Calculated properties

ordered Mo₀.₅W₀.₅N in P3̄m1, no. 164, 1:1 superlattice / DFT-PBE / density of states within about 0.4 eV of the Fermi level: 0.461 states/eV per atom / shear modulus (Hill average): 232.2 GPa / Young's modulus (Hill average): 574.5 GPa / highest zone-centre vibration of the computed cell: 597.8 cm⁻¹
TiSi₂C₃ in P6₃mc, no. 186 / DFT (LDA) / energy of formation: -0.14 eV/atom
HfZrNbNiSi₄ in Pm, no. 6, 1:1 superlattice / DFT-PBE / energy of formation: -0.56 eV/atom
Co₆AgIr in P6̄m2, no. 187, 1:1 superlattice / DFT-PBE / density of states within about 0.4 eV of the Fermi level: 1.082 states/eV per atom / spin polarisation near the Fermi level: -47.90 % / largest spin moment on one atom: 1.734 μB
MnFeS₂O₈ in Amm2, no. 38, 2:2 superlattice / DFT-PBE / net moment: 0.75 μB/atom
BiSbSTe₂, 2D slab / PBE+D3(BJ) (remark: doubtful) / electron affinity: 4.27 eV
ordered AlSb₀.₅As₀.₅ in P4̄m2, no. 115, 1:1 superlattice / PET-OMAD-S+D3(BJ) (machine-learned potential) / bulk modulus: 62 GPa
SnBiSbTe₄, 2D slab, parallel bilayer, Te-on-Bi stacking / DFT (LDA) (remark: doubtful) / electron affinity: 4.55 eV
wurtzite InP in P63mc / DFT-PBE / hole mass (harmonic mean over directions): 0.126 m_e; vs experiment: InP (P63mc): hole mass = 0.25 m_e (nanostructure, in the basal plane, magneto-photoluminescence up to 29 T)
RuPd in P-3m1, 3 + 3 superlattice / DFT-PBE / density: 11.89 g/cm³ / mean distance to the nearest neighbour: 2.692 Å / lattice constant a: 2.727 Å / lattice constant c: 13.50 Å / mean distance from Pd to its 12 nearest neighbours: 2.764 Å / mean distance from Ru to its 12 nearest neighbours: 2.709 Å
CsNaS in P4/nmm, no. 129 / DFT-PBE / highest zone-centre vibration of the computed cell: 207.6 cm⁻¹
Cd₂PCl, 2D slab, 2L, parallel orientation, Cd eclipsing Cd / DFT-HSE06 / calculated smallest direct gap: 0.253 eV
ordered In₀.₅Ga₀.₅Sb₀.₇₅P₀.₂₅ in P4̄2m, no. 111, 2:2 superlattice / DFT (LDA) / energy of formation: -0.10 eV/atom
TaMoAs₂ in P2₁/m, no. 11 / PET-MAD-S 1.6 (machine-learned potential) / energy of formation: -0.42 eV/atom
ScInB₂O₆ in R3̄, no. 148, 1:1 superlattice / DFT-PBEsol / hole mass (harmonic mean over directions): 1.504 m_e
BaSrZrSnO₆ in Pmmm, no. 47, 1:1 superlattice / DFT-PBE (remark: doubtful) / hole mass (harmonic mean over directions): 1.183 m_e